| compound | symmetry | case | method | remark | result | observed |
|---|---|---|---|---|---|---|
| Ga2TeSe | P3m1, #156 | neutral Cu interstitial defect, 48-atom cell, chemical potentials of the pure elements | PBE+D3(BJ) | - | defect formation energy 1.43 eV | - |
| w-aluminium nitride | - | neutral N interstitial, 36-atom supercell | PBEsol | - | largest shift of a host atom 0.618 Å | - |
| In3AlGa2N6 | Cm | - | PBE+D3(BJ) | - | energy of formation -0.48 eV/atom | - |
| inverse spinel Zn2SnO4 | Imma | Sb substituting for Sn, 1 in 4 | mBJ | - | calculated widest gap near the Fermi level 2.152 eV; calculated gap between filled and empty levels 0.000 eV | - |
| Ti2TaNbAl12 | Pmmm, #47 | neutral Ta on the Al site (site 1 of 6), 32-atom supercell | r²SCAN+rVV10 | - | density of states within about 0.4 eV of the Fermi level 0.297 states/eV per atom | - |
| cesium sodium indium chloride | Fm-3m, #225 | - | PBEsol+D3 | - | calculated smallest direct gap 2.911 eV | optical gap = 4.9 eV (powder, UV-vis absorption) |
| RuRhCo2 | P4/mmm, #123 | - | PBE | - | elastic constant C11 432.9 GPa; elastic constant C12 103.8 GPa; elastic constant C13 178.6 GPa; elastic constant C33 333.4 GPa; elastic constant C44 181.1 GPa; Poisson's ratio (Hill average) 0.262 | - |
| low quartz (silicon(IV) oxide) | - | - | r²SCAN+D3(BJ) | doubtful: it includes the strain energy of another functional's geometry | energy of formation -3.07 eV/atom | formation enthalpy = -910.9 kJ/mol (298 K, Kubaschewski thermochemical tables) |
| corundum-type diindium trisulfide | - | (0001) surface plane, film thickness 11.6 Å | HSE06@PBE | - | ionization energy 7.37 eV | - |
| Hg2ZnTe3 | Imm2, #44 | (010) surface plane, film thickness 13.8 Å | PBEsol+D3 | - | ionization energy 5.08 eV | - |
| Al3Ga3As4Sb2 | Cm, #8 | - | PBE | - | Vickers hardness (empirical estimate) 5.403 GPa; longitudinal speed of sound in a polycrystal 4.833 km/s; transverse speed of sound in a polycrystal 2.820 km/s; elastic Debye temperature 315.8 K | - |
| Ge4H | - | sheet, H → Br in the outermost H layer | r²SCAN | - | calculated smallest direct gap 0.258 eV | - |
| Na6SiTe | P-6m2, #187 | - | LDA | doubtful: it includes the strain energy of another functional's geometry | energy of formation -0.26 eV/atom | - |
| Mg3CdH2F6 | C2/m | - | PBEsol | - | density 3.457 g/cm³; mean distance to the nearest neighbour 1.924 Å; lattice constant a 6.827 Å; lattice constant b 6.930 Å; lattice constant c 6.135 Å; β of the conventional cell 94.24 ° | - |
| cubic perovskite strontium titanium trioxide | - | Ba incorporated on the Sr sublattice, 1 out of 8 | TPSS | doubtful: it includes the strain energy of another functional's geometry | substitution energy 0.16 eV | - |
| Ta5Sb3As | Cm | - | PBEsol | - | volume 19.8 Å³/atom | - |
| IrCu4Al5 | P4/m | neutral Cu vacancy, 30-atom cell, from the pure elements | PET-MAD-S 1.6 (machine-learned potential) | - | defect formation energy 0.08 eV | - |
| trilithium arsenide | P6/mmm, #191 | - | PBE | - | energy of formation -0.60 eV/atom | Li3As (P63/mmc): formation enthalpy = -340 kJ/mol |
| ZnBi | Pbca | Pb substituting for Bi, 6.25% Pb | LDA | doubtful | density of states within about 0.4 eV of the Fermi level 0.181 states/eV per atom | - |
| HgZnTe2 | P3m1, #156 | (11-20) surface plane, film thickness 6.7 Å | RPBE+D3(BJ) | - | calculated band gap 1.80 eV | - |
| In2GaP2Sb | P3m1, #156 | (11-20) surface plane, film thickness 6.4 Å | HSE06 | - | calculated smallest direct gap 1.071 eV | - |
| simple cubic Ge | Pm-3m | (001) surface, 8.1 Å film | PBE | - | mean distance to the nearest neighbour 2.647 Å; distance between the film's outermost nuclei 5.294 Å; shortest distance between two atoms 2.647 Å | - |
| TiMo2NiGe8 | Pm | - | PBEsol | - | energy of formation -0.22 eV/atom | - |
| Hf2CN | R-3m, #166 | neutral N on the C site, 52-atom cell, chemical potentials of the pure elements | r²SCAN | doubtful: it includes the strain energy of another functional's geometry | defect formation energy -1.43 eV | - |